{"compound": "CsBaBr3", "space_group": "Pnma", "method": "PBEsol", "bulk modulus [GPa]": 15}
{"compound": "MgTiRuIr", "space_group": "Imm2", "method": "r2SCAN", "calculated bandgap [eV]": 0.00}
{"compound": "hawleyite (CdS)", "method": "AFQMC", "average volume per atom [Å³/atom]": 24.9, "lab value": "volume 24.81 Å³/atom (diffraction)"}
{"compound": "Mg2Cd2SSe3", "space_group": "P3m1", "system": "-1% (11-20) biaxial strain", "method": "DD-r2SCANH", "calculated minimum direct band gap [eV]": 2.942}
{"compound": "Pb3SnS4", "space_group": "R-3m", "system": "4 GPa", "method": "PET-MAD-S 1.6 (machine-learned potential)", "frequency of the lowest Γ-point optical mode (negative values denote imaginary frequencies) [1/cm]": 43.38}
{"compound": "Sn3Se4Te2", "space_group": "P-3m1", "system": "uniaxial strain ∥ [11-20]: +1.6%, transverse dimensions constant", "method": "r2SCAN+D3(BJ)+SOC", "D(E) averaged from about 0.2 eV below to about 0.2 eV above E_F [states/eV per atom]": 0.139}
{"compound": "TaNbGe", "space_group": "Fmmm", "system": "+2% uniaxial strain along [001]", "method": "OFR2", "D(E) averaged from about 0.2 eV below to about 0.2 eV above E_F [states/eV per atom]": 0.682, "ΔE vs. the undeformed cell [meV/atom]": 4.728, "tension-positive uniaxial stress [GPa]": 4.864}
{"compound": "Y2Ru3Pt", "space_group": "R-3m", "method": "SevenNet-0 (machine-learned potential)", "remark": "without LO-TO splitting", "ω_max(Γ) [1/cm]": 265}
{"compound": "Ag2Pd3Zn", "space_group": "P4/mmm", "method": "SevenNet-0 (machine-learned potential)", "elastic stiffness constant C44 [GPa]": 51.57, "ν_H": 0.398, "speed of sound (longitudinal, polycrystalline) [km/s]": 3.995, "S-wave velocity of the polycrystalline material [km/s]": 1.644, "θ_D^el [K]": 219.8}
{"compound": "Ta4Rh4Ga2BiSb", "space_group": "I-4", "method": "B3LYP", "remark": "without LO-TO splitting", "ω_max(Γ) [1/cm]": 231}
{"compound": "beta-InSe", "method": "PET-OMAD-S+D3(BJ) (machine-learned potential)", "remark": "without LO-TO splitting", "ω_max(Γ) [1/cm]": 230, "lab value": "highest zone-centre phonon 226.7 cm⁻¹ (single crystal, Raman)"}
{"compound": "LaScTa2O8", "space_group": "C2", "system": "constrained to the LaLuTa2O8 lattice", "method": "PBE0-1/3", "calculated bandgap [eV]": 6.94}